DFT results

| Compound | Symmetry | Case | Functional | Result | observed |
|---|---|---|---|---|---|
| KNa2AgCl4 | Cmcm | - | r2SCAN + spin-orbit coupling | energy separation of the spin-split valence bands 0.00 meV; valence-band linear Rashba/Dresselhaus spin-splitting coefficient 0.00 eV Å; energy separation of the spin-split conduction bands 0.00 meV; k-linear conduction-band spin-splitting coefficient 0.00 eV Å | - |
| Mn2PdO6 | #12 | - | r2SCAN+U+rVV10 | Mn 3d PDOS per atom integrated over occupied states 4.8; centroid of the occupied Mn 3d PDOS (E_VBM = 0) -4.05 eV; Pd 4d PDOS per atom integrated over occupied states 7.9; centroid of the occupied Pd 4d PDOS (E_VBM = 0) -3.67 eV; O 2p PDOS per atom integrated over occupied states 4.8; centroid of the occupied O 2p PDOS (E_VBM = 0) -3.13 eV | - |
| Cs3AsO3S | P21/m | - | DFT-HSE06 | theoretical smallest direct band-gap energy Eg,dir 4.88 eV; theoretical energy gap including spin-orbit interaction 4.87 eV | - |
| C14H20CoN18S2 | #2 | - | DFT-HSE06 | theoretical band-gap energy 3.71 eV | - |
| Na3InCl6 | P-31c | - | DFT-r2SCAN | r2SCAN band gap without spin-orbit coupling 4.58 eV | - |
| Mg3ZnGa12 | #123 | - | DFT-r2SCAN | density of electronic states at εF 0.31 per eV per atom | - |
| Li2Mn3GaO8 | #12 | - | r2SCAN+U | largest on-site spin moment (sphere-integrated) 3.37 μB | - |
| La5PdZn4 | P4/mmm | - | DFT-r2SCAN | La 5d PDOS per atom integrated over occupied states 2.5; centroid of the occupied La 5d PDOS (EF = 0) -1.66 eV; La 4f PDOS per atom integrated over occupied states 0.2; centroid of the occupied La 4f PDOS (EF = 0) -1.17 eV; Pd 4d PDOS per atom integrated over occupied states 9.2; centroid of the occupied Pd 4d PDOS (EF = 0) -3.16 eV | - |
| LaPt2Sb2 | P21/m | 121Sb Mössbauer spectrum | DFT-r2SCAN | site-averaged isomer shift δIS (rel. to InSb) 0.83 mm/s | - |
| Ba2Rh2SnSi | #99 | - | r2SCAN+rVV10 | density of electronic states at εF 0.39 per eV per atom | - |
| Y5AsP4 | Immm | - | DFT-r2SCAN | mean atomic volume 23.3 A^3/atom | - |
| CuAuZn2 | I4/mmm | - | DFT-r2SCAN | average Cu Bader charge 0.07 e; average Au Bader charge -0.86 e; average Zn Bader charge 0.40 e | - |
| TlAgPbAs2S5 | P-1 | - | r2SCAN+rVV10 | theoretical band-gap energy 1.63 eV | - |
| Rh2GaB2 | #139 | - | DFT-r2SCAN | electric field gradient (EFG) Vzz at boron nuclei -1.06 ×10²¹ V/m²; (Vxx − Vyy)/Vzz at the B site 0.00; B NQCC (absolute value) 1.04 MHz; position of the highest-frequency peak in the boron NQR spectrum 0.518 MHz | - |
| K3Ca2SbO6 | #12 | - | DFT-r2SCAN | theoretical band-gap energy 3.48 eV | - |
| C4H14CoN2O6P2 | #15 | - | r2SCAN+rVV10 | mean atomic volume 9.2 A^3/atom | volume = 9.47 Å³/atom (293 K, diffraction) |